compound, space group, system, theory, remark, calculated bandgap [eV], expt.
sulvanite Cu₃VS₄, P-43m, -, BLYP, -, 0.95, "band gap = 1.55 eV (powder, optical spectroscopy)"
Na₃Li(SO₄)₂·6H₂O, R3c, -, rev-vdW-DF2, -, 5.17, -
TlAsS2, P21/c, -, PBE0, -, 3.18, band gap = 1.8 eV (lorandite)
olivine-type Mg₂GeSe₄, -, on the r2SCAN structure, "G0W0@r2SCAN, plus r2SCAN's shift by spin-orbit coupling", -, 2.96, "band gap = 2.02 eV (orthorhombic, single crystal)"
α-BaZn₂As₂, -, on the r2SCAN structure, DD-RSH-CAM with spin-orbit coupling, -, 0.69, "BaZn2As2 (tetragonal ThCr2Si2-type (beta), I4/mmm): band gap = 0.23 eV (ceramic, four-probe dc conductivity)"
β-GeS2, P21/c, -, MS2, -, 2.95, GeS2 (phase not stated): band gap = 3.4 eV
pyrite-type nickel diselenide, -, -, BEEF-vdW, -, 0.00, -
Sr₂SnSe₅, P2₁2₁2, on the r2SCAN+rVV10 structure, G0W0@HSE06, -, 2.22, -
B-type samarium sesquioxide, -, on the r2SCAN structure, G0W0@PBE, 4f levels left out, 5.66, "Sm2O3 (B-form, C2/m): optical gap = 5.04 eV (film, 298 K, UV absorption edge)"
Ag₃VO₄ (silver orthovanadate), C2/c, on the r2SCAN structure, DD-r2SCANH with spin-orbit coupling, -, 2.42, -
Cu2ZnSnSe4, I-42m, -, B3LYP, -, 0.78, "Cu2ZnSnSe4 (kesterite, I-4): band gap = 0.96 eV (direct, at zone centre, optical absorption)"
CaTaO₂N (calcium tantalum oxynitride), Pmc2₁, on the r2SCAN structure, evGW0, -, 3.06, "CaTaO2N (perovskite, Pnma): band gap = 2.4 eV"